First-principles data

Compound & Space group & Case & Method & Remark & Result & expt. \\
\hline
ordered Sc0.5In0.5N & #123 & - & r2SCAN & doubtful & m_h* (harmonic average over directions) 0.532 m_0 & - \\
AgAuCuSn & P3m1 & -3% biaxial strain in the (0001) plane, other dimensions held & PBEsol & - & calculated energy band gap 0.00 eV & - \\
ordered HgS0.2Te0.8 & #139 & - & PET-MAD-S 1.6 (machine-learned potential) & - & enthalpy of formation -0.05 eV/atom & - \\
BaSrTi2O6 & Cm & +1.5% shear strain between [100] and [010] & WC & - & E(ε) − E(0) 0.361 meV per atom; τ 0.689 GPa & - \\
ordered Cd0.5Hg0.5Br2 & #12 & - & GLLB-SC & - & electron effective mass m* 0.36 m_0 & - \\
Ca2ZrSnO6 & P4/mmm & at 10 GPa & PET-MAD-S 1.6+D3(BJ) (machine-learned potential) & - & volume 12.6 Å³/atom & - \\
Ti2Ga intermetallic & #194 & at a pressure of 5 GPa & PET-OMat-S (machine-learned potential) & - & volume 15.6 Å³/atom & Ti2Ga (P63/mmc) at ambient pressure: volume 16.15 Å³/atom (diffraction) \\
δ1-MoN & - & (0001) biaxial strain, ε = +1.5% & PBE & without LO-TO splitting & top zone-centre optical mode 467 cm^-1 & - \\